1. Fe3Sn2 (R-3m, rhombohedral), +3% uniaxial strain along [0001]: DFT-PBEsol density of states N(E) averaged over approximately EF ± 0.2 eV 0.532 states/eV per atom, DOS spin polarization near EF 7.74 %, maximum local spin moment 2.077 μ_B, strain energy 6.843 meV atom⁻¹, σ_uniaxial (tensile > 0) 4.990 GPa; vs measured: unstrained Fe3Sn2 (R-3m): ordered moment = 2.1 μB (single crystal, for Fe, 5 K, saturation magnetization per Fe)